## HgFe2O4 (mercury ferrite) (space group I4_1/amd)
PBE+U results
largest spin moment on one atom: 4.280 μB

## Eu-Al compound EuAl4 (space group I4/mmm)
PBEsol results
largest spin moment on one atom: 6.535 μB

## ordered CoW0.5Mo0.5O4 (space group P2)
HSE03 results
largest spin moment on one atom: 2.712 μB

## KSr3V4O12 (space group P2)
r²SCAN results
largest spin moment on one atom: 1.030 μB

## RbNiCl3 (space group P63/mmc), -0.75% biaxial strain in the (0001) plane
PBE results
largest spin moment on one atom: 1.481 μB
energy relative to the unstrained cell: 0.333 meV/atom
mean in-plane stress, positive in tension: -0.277 GPa
experiment: unstrained RbNiCl3 (P63/mmc): ordered moment = 1.2 μB (for Ni, neutron diffraction)

## Rb3CrBr6 (rubidium chromium bromide) (space group I4/mmm), pressure: 2 GPa
PBEsol results
largest spin moment on one atom: 2.697 μB

## CrNb2O7 (space group Cm)
r²SCAN results
largest spin moment on one atom: 2.610 μB

## K2MnF4 (space group I4/mmm)
PBE+U results
largest spin moment on one atom: 4.651 μB
experiment: ordered moment = 4.54 μB (K2NiF4 type, single crystal, for Mn, 4.2 K, neutron scattering)

## EuFe2Ni3P3 (europium iron nickel phosphide) (space group Cmcm)
PBE+U results
largest spin moment on one atom: 6.680 μB

## KNiSiO4 (space group P63)
PBE+U results
largest spin moment on one atom: 2.140 μB

## Gd2Re3Al2B4 (gadolinium rhenium aluminum boride) (space group C2/c)
PBE+U results
largest spin moment on one atom: 6.920 μB

## RbFeTa2O7 (rubidium iron tantalum oxide) (space group Pmc2_1)
PBE+U results
largest spin moment on one atom: 4.250 μB

## Cu4V2O7 (copper vanadium oxide) (space group C222_1)
r²SCAN results
largest spin moment on one atom: 0.000 μB

## ordered Ba0.5Sr0.5RuO3 (space group P4/mmm)
PBE results
remark: doubtful
largest spin moment on one atom: 1.271 μB

## rutile NiF2 (space group P42/mnm), -1.6% biaxial strain in the (001) plane
PBE+U results
largest spin moment on one atom: 1.766 μB
experiment: unstrained NiF2 (rutile, P42/mnm): ordered moment = 2 μB (for Ni)

## Li2MnInF7 (lithium manganese indium fluoride) (space group Imma)
r²SCAN results
largest spin moment on one atom: 4.600 μB

## Cd2MnO4 (space group Fmmm), at 2.5 GPa
r²SCAN results
largest spin moment on one atom: 2.688 μB

## NaCu2VF7 (sodium copper vanadium fluoride) (space group C2/m)
r²SCAN results
largest spin moment on one atom: 1.860 μB

## CaNi2O4 (calcium nickel oxide) (space group I4_1/a)
PBEsol results
largest spin moment on one atom: 0.655 μB

## Tl2CrF5 (space group Cmcm)
PBE+U results
largest spin moment on one atom: 2.900 μB

## Sr3InFeO6 (strontium indium iron oxide) (space group R-3c)
r²SCAN results
largest spin moment on one atom: 4.080 μB

## Y2Cr17C3 (yttrium chromium carbide) (space group R-3m)
PBE results
largest spin moment on one atom: 0.000 μB

## Ba3Sr2Mn5O14 (barium strontium manganese oxide) (space group P-3m1)
r²SCAN results
largest spin moment on one atom: 3.370 μB

## Ba4Fe6WO16 (barium iron tungsten oxide) (space group C2)
r²SCAN results
largest spin moment on one atom: 3.950 μB